KLaSe2 (R-3m): calculated and measured properties

Lattice constant a: calculated: PBEsol 4.386 Å | experiment: 4.405 Å (powder X-ray diffraction); 4.405 Å (single crystal, 300 K, single-crystal X-ray diffraction)
Lattice constant c: calculated: PBEsol 22.59 Å | experiment: 22.784 Å (powder X-ray diffraction); 22.785 Å (single crystal, 300 K, single-crystal X-ray diffraction)